Zn₅SSe₂Te₂ in R3m was studied in PET-MAD-S 1.6 (machine-learned potential) (remark: without LO-TO splitting), where its maximum zone-center phonon frequency (no LO-TO splitting) equals 308 cm⁻¹. Within SevenNet-l3i5 (machine-learned potential), LuAl₃O₆ in R3 (remark: without LO-TO splitting) is found to have a maximum zone-center phonon frequency (no LO-TO splitting) of 720 cm⁻¹. Within DFT-r2SCAN, beta-tin nitride (remark: without LO-TO splitting) is found to have a maximum zone-center phonon frequency (no LO-TO splitting) of 777 cm⁻¹. MnBr2 in P42/mnm was studied in rev-vdW-DF2 (remark: not the ground state; without LO-TO splitting), where its maximum zone-center phonon frequency (no LO-TO splitting) equals 186 cm⁻¹. ScCuS₂ in P3m1 (at p = 1.5 GPa) was studied in DFT-PBE (remark: without LO-TO splitting), where its maximum zone-center phonon frequency (no LO-TO splitting) equals 364 cm⁻¹. bismuth antimonide (BiSb) in R3m was studied in PET-OMAD-S (machine-learned potential) (remark: without LO-TO splitting), where its maximum zone-center phonon frequency (no LO-TO splitting) equals 116 cm⁻¹. Zn5S2SeTe2 in I-4m2 was studied in PET-OMAD-S (machine-learned potential) (remark: without LO-TO splitting), where its maximum zone-center phonon frequency (no LO-TO splitting) equals 296 cm⁻¹. CeSnO4 in C2/c was studied in SevenNet-0 (machine-learned potential) (remark: without LO-TO splitting), where its maximum zone-center phonon frequency (no LO-TO splitting) equals 615 cm⁻¹. Within PET-OMat-S (machine-learned potential), Fe2CoPd in P4/mmm (remark: without LO-TO splitting) is found to have a maximum zone-center phonon frequency (no LO-TO splitting) of 243 cm⁻¹. Within DFT-r2SCAN, InBPSb in R3m (remark: without LO-TO splitting) is found to have a maximum zone-center phonon frequency (no LO-TO splitting) of 681 cm⁻¹. Within MACE-MPA-0 (machine-learned potential), AlB2-type vanadium diboride in P6/mmm (-3% biaxial strain parallel to (0001), zero out-of-plane strain) (remark: without LO-TO splitting) is found to have a maximum zone-center phonon frequency (no LO-TO splitting) of 1005 cm⁻¹. Within DFT-PBEsol, O2-LiCoO2 in P63mc (-2.25% biaxial strain in the (0001) plane, other dimensions held) (remark: without LO-TO splitting) is found to have a maximum zone-center phonon frequency (no LO-TO splitting) of 666 cm⁻¹. In the lab, unstrained LiCoO2 (rhombohedral layered, R-3m) shows a highest zone-centre phonon of 595 cm⁻¹ (Raman spectroscopy). Within PET-OMat-S (machine-learned potential), PtPb₄C₄Sn in P3m1 (remark: without LO-TO splitting) is found to have a maximum zone-center phonon frequency (no LO-TO splitting) of 527 cm⁻¹. hexagonal diamond tin was studied in DFT-PBEsol (remark: without LO-TO splitting), where its maximum zone-center phonon frequency (no LO-TO splitting) equals 189 cm⁻¹. Experimentally, Sn (beta-Sn, body-centred tetragonal, I41/amd) has a highest zone-centre phonon of 125.1 cm⁻¹ (300 K, Raman scattering). Within optB88-vdW, selenium (Se) in P3₁21 (uniaxial strain ε = -1% along [0001]) (remark: without LO-TO splitting) is found to have a maximum zone-center phonon frequency (no LO-TO splitting) of 200 cm⁻¹. In the lab, unstrained Se (trigonal, P3121) shows a highest zone-centre phonon of 233 cm⁻¹ (vibrational spectroscopy). Within DFT-PBE, CaHCl in P4/nmm (on the lattice of SrHCl) (remark: without LO-TO splitting) is found to have a maximum zone-center phonon frequency (no LO-TO splitting) of 888 cm⁻¹.